Computed values

Task: estimate the DFT-r2SCAN result for MnGe in P63/mmc.
Answer: theoretical VBM–CBM gap 0.00 eV
Measurements on MnGe (P213) find a band gap of 0 eV (a metal, no gap).

Task: estimate the DFT-HSE06 result for CaMgNiH4 in P213.
Answer: theoretical VBM–CBM gap 2.86 eV

Task: estimate the GW (G0W0@r2SCAN) result for CaLa2PtO6 in P21/c.
Answer: theoretical VBM–CBM gap 4.43 eV

Task: estimate the DFT-r2SCAN result for GdCu4Tl in F-43m.
Answer: theoretical VBM–CBM gap 0.00 eV

Q: What does DFT-HSE06 give for NiSbF in Pmmn?
A: The theoretical VBM–CBM gap is 0.00 eV.

Q: What does DFT-r2SCAN give for Pd3Pt12Ga in P4/mmm?
A: The theoretical VBM–CBM gap is 0.00 eV.

Task: estimate the DFT-HSE06 result for Cs4PrAc3O8 in R-3m (remark: 4f levels left out).
Answer: theoretical VBM–CBM gap 3.69 eV

Q: What does DFT-HSE06 give for C8H12S2 in Cmce?
A: The theoretical VBM–CBM gap is 4.28 eV.